Simulation summary

HSE06+D3(BJ) predicts that PbH3BCl5NSi (space group P21/m) has a calculated band gap of 5.79 eV.
r2SCAN meta-GGA gives Nb3Si2 (space group #127) (+1.6% biaxial strain in the (100) plane) a calculated band gap of 0.00 eV.
HSE06+D3 predicts that C3H7PO2 (space group #2) (at 3 GPa) has a calculated band gap of 5.26 eV.
HSE06+D3 predicts that cinnabar (HgS) (space group P3221) (at 1 GPa) has a calculated band gap of 2.30 eV. In experiments on HgS (hexagonal, P3121) at ambient pressure, the band gap is 2.0 eV (300 K).
GW (G0W0 from HSE06) predicts that La2SiBr2 (space group #164) has a calculated band gap of 0.71 eV.
SCAN gives ordered Zn0.25Cd0.75S (space group #215) a calculated band gap of 1.63 eV.
r2SCAN meta-GGA gives Zn2Fe3Ho (space group #191) a calculated band gap of 0.00 eV.
HSE06+D3(BJ) predicts that TiSe2 (space group #186) (at 1 GPa) has a calculated band gap of 0.00 eV. Experimentally, TiSe2 (1T, normal state (1x1x1), P-3m1) at ambient pressure has a band gap of 0.08 eV (300 K, ARPES).
PBEsol+DMFT gives TaMn2S4 (space group #12) a calculated band gap of 0.00 eV.
DFT (PBEsol) predicts that SnIn2SrO6 (space group #148) (+0.5% biaxial strain in the (0001) plane) has a calculated band gap of 2.29 eV.
PBEsol+DMFT predicts that MnBaSb2O8 (space group #12) has a calculated band gap of 1.71 eV.
M06-SX predicts that InAl2B2BiSb4 (space group #44) has a calculated band gap of 0.00 eV.
HSE06 hybrid DFT gives IrNbPb2O6 (space group #225) a calculated band gap of 2.09 eV.
DFT-LDA gives Ti4K2O9 (space group #12) a calculated band gap of 3.19 eV. In the lab, it shows a band gap of 3.54 eV (optical absorption edge).
r2SCAN meta-GGA gives SnO2 (space group I4/m) (+3.38% shear strain between [100] and [001]) a calculated band gap of 2.56 eV. In experiments on unstrained SnO2 (phase not stated), the band gap is 3.6 eV (bulk, approximate).
DFT-LDA predicts that AuCuK2F6 (space group #139) has a calculated band gap of 0.00 eV.